- vaterite-type LuBO3 (C2/c): PBEsol ΔSCF, scaled to measurement E_abs(Ce³⁺, lowest 4f→5d) 3.47 eV, Ce³⁺ 5d–4f emission energy 3.33 eV